First-principles data

| Crystal | Space group | Case | Theory | Remark | Result | experiment |
|---|---|---|---|---|---|---|
| sanmartinite (zinc tungsten oxide) | - | V(O)^0 | r2SCAN | - | change of the net moment by a vacancy 0.00 μB | - |
| BiMgO(PO4) | P2_1/c | Li(Mg) | the study of a defect (r2SCAN, against HSE06's band edges, with one trapped carrier's self-interaction removed) | - | defect's formation energy in mid-gap, under the growth that favours it 0.32 eV | - |
| Bi2CoIrSe2 | P2_1 | - | r2SCAN+rVV10 | - | formation energy -0.24 eV per atom | - |
| SiC | P-3m1 | - | r2SCAN+rVV10 | - | volume 10.4 Å³ per atom | SiC (R3m): volume = 10.33 Å³/atom (diffraction) |
| LiSmSi | P4/nmm | - | r2SCAN+rVV10 | 4f moments left out | magnetic moment 0.00 μB per atom | - |
| hexagonal Mn5Ge3 | P63/mcm | - | revTPSS | - | formation energy -0.21 eV per atom | - |
| BeGaAlO4 | Imma | - | r2SCAN | - | volume 8.6 Å³ per atom | - |
| kappa-phase Hf9W4S(21-30) surface | - | - | r2SCAN | - | work function 3.35 eV | - |
| HfSi2N4 | R-3m | - | HSE06 | - | volume 11.5 Å³ per atom | - |
| LiCa2CeSeS3 | Amm2 | - | r2SCAN | - | density 3.52 g/cm³; energy above competing phases 27 meV/atom; cohesive energy 4.85 eV/atom | - |
| Ba3PbSe4 | Pm-3m | - | r2SCAN+rVV10 | - | magnetic moment 0.00 μB per atom | - |
| Ca14Ac7P6NI28 | P3 | site: Ac1 | an estimate of Ce³⁺'s light (PBEsol ΔSCF and a learned potential's force constants, scaled to measurement) | - | estimated energy of Ce³⁺'s 5d-4f emission 1.94 eV | - |